First-principles data

At the HSE06@PBE level, the (10-10) surface of Ga5AlN6 (P31m) (4.8 Å film) shows a CBM depth below vacuum of 3.92 eV.

At the PBE+D3(BJ) level, a nanosheet of monoclinic AlBr3 (C2/m, #12) (number of layers: 1) shows a CBM depth below vacuum of 3.00 eV.

According to HSE06@PBE, the ferroelectric NaNO2 (110) surface (film thickness 14.8 Å) has a CBM depth below vacuum of 2.64 eV.

According to rev-vdW-DF2, a nanosheet of rhombohedral SnBiSbTe4 (R3m, #160) (number of layers: 1) has a CBM depth below vacuum of 4.52 eV.

According to PBE0+D3(BJ), the trigonal HgZnO2 (11-20) surface (P3m1, #156) (film thickness 3.4 Å) has a CBM depth below vacuum of 3.28 eV.

According to DFT (LDA), the trigonal SnSi5C6 (10-10) surface (P31m, #157) (film thickness 9.5 Å) has a CBM depth below vacuum of 4.16 eV.

According to r2SCAN+rVV10, a nanosheet of α-SnSe (thickness of 3 layers) has a CBM depth below vacuum of 3.59 eV. Experiment gives SnSe (orthorhombic (GeS-type, Pnma)) an electron affinity of 4.03 eV ((100) face, photoemission plus optical absorption).

At the HSE06@PBE level, the monoclinic Al4As3Sb (010) surface (Cm, #8) (film thickness 6.2 Å) (remark: doubtful: the step to a band edge, which was taken from another method's bands, may not hold here) shows a CBM depth below vacuum of 4.79 eV.

At the DFT-PBEsol level, the monoclinic NaLiAl2O4 (010) surface (C2/m, #12) (film thickness 7.1 Å) shows a CBM depth below vacuum of 2.16 eV.

According to BLYP, the (010) facet of demicheleite-(I) (BiSI) (film thickness 4.2 Å) has a CBM depth below vacuum of 3.67 eV. In the lab, BiSI (Pnma) shows an electron affinity of 4.3 eV (film, nanostructure, UPS ionisation energy minus optical gap).

According to PBE+rVV10L, a nanosheet of rhombohedral Bi2Te3 (R-3m, #166) (thickness of 2 layers) has a CBM depth below vacuum of 4.55 eV. Measurements on Bi2Te3 (R-3m) find an electron affinity of 5.2 eV.

According to HSE06@PBE, a nanosheet of trigonal GeBrI (P3m1, #156) (thickness of 2 layers) (remark: doubtful) has a CBM depth below vacuum of 3.34 eV.